Calculated properties

Formula, Symmetry, Functional, Remark, Maximum zone-center phonon frequency (no LO-TO splitting) [1/cm], measured
barium sulfate, Cmcm, PET-MAD-S 1.6 (machine-learned potential), without LO-TO splitting, 1106, BaSO4 (Pnma): highest zone-centre phonon = 1167 cm⁻¹ (Raman)